{"formula": "In₂Ga₃AlP₆", "sg": "#8", "case": "at p = 3 GPa", "xc": "LDA", "computed band-gap energy [eV]": 0.0}
{"formula": "Cr₃PtSeTe₃", "sg": "#156", "xc": "GGA-PBEsol", "lattice constant a [Å]": 3.987, "cell parameter along the c axis [Å]": 11.67, "density [g/cc]": 8.397, "avg. NN distance r_NN [Å]": 2.697}
{"formula": "La₂TiFeO₆", "sg": "#225", "xc": "PET-OMat-S (machine-learned potential)", "Voigt–Reuss–Hill shear modulus [GPa]": 74.60, "E_VRH [GPa]": 192.2, "elastic tensor component C11 [GPa]": 274.9, "elastic tensor component C12 [GPa]": 89.56, "elastic tensor component C44 [GPa]": 64.50, "polycrystalline Poisson's ratio ν (Hill average)": 0.288}
{"formula": "MgCr₂O₄", "sg": "#141", "xc": "GGA-PBEsol", "lattice constant a [Å]": 5.927, "cell parameter along the c axis [Å]": 8.106, "density [g/cc]": 4.486, "avg. NN distance r_NN [Å]": 1.965, "experiment": "a = 5.892, c = 8.317 Å (diffraction); MgCr2O4 (Fd-3m): density 4.43 g/cm³"}
{"formula": "PtCu₃", "sg": "#10", "xc": "GGA-PBEsol", "DOS within ~0.2 eV of E_F [states/eV per atom]": 0.406, "average Fermi velocity [10⁵ m/s]": 6.127}
{"formula": "Sr3CdF8", "sg": "Pm-3m", "xc": "HSE06@PBE", "computed band-gap energy [eV]": 6.8}
{"formula": "ordered W₀.₅Mo₀.₅Se₂", "case": "two-dimensional structure", "xc": "WC", "VBM depth below vacuum [eV]": 5.3}
{"formula": "W₂CoPt", "sg": "#25", "case": "at p = 8 GPa", "xc": "PET-MAD-S 1.6 (machine-learned potential)", "cell volume per atom [Å3/atom]": 14}
{"formula": "ordered WS₀.₇₅Se₁.₂₅", "sg": "#6", "case": "+3.6% shear, axes [010] and [001]", "xc": "PBE+D3(BJ)", "remark": "doubtful", "effective mass of electrons [mₑ]": 0.49}
{"formula": "Cs2NaYCl6", "sg": "Fm-3m", "xc": "PET-MAD-S 1.6 (machine-learned potential)", "Voigt–Reuss–Hill shear modulus [GPa]": 12.58, "E_VRH [GPa]": 31.42, "elastic tensor component C11 [GPa]": 43.06, "elastic tensor component C12 [GPa]": 9.76, "elastic tensor component C44 [GPa]": 10.41, "polycrystalline Poisson's ratio ν (Hill average)": 0.249}
{"formula": "InAlAsSb", "sg": "P3m1", "case": "on the lattice of GaAlAsSb", "xc": "GGA-PBEsol", "avg. NN distance r_NN [Å]": 2.484, "average distance from the In site to its 4 nearest neighbors [Å]": 2.602}
{"formula": "δ-WN", "sg": "P-6m2", "case": "-1% biaxial strain in the (0001) plane", "xc": "PET-MAD-S 1.6 (machine-learned potential)", "ΔE vs. the undeformed cell [meV atom⁻¹]": 3.766, "mean in-plane stress (negative in compression) [GPa]": -6.176}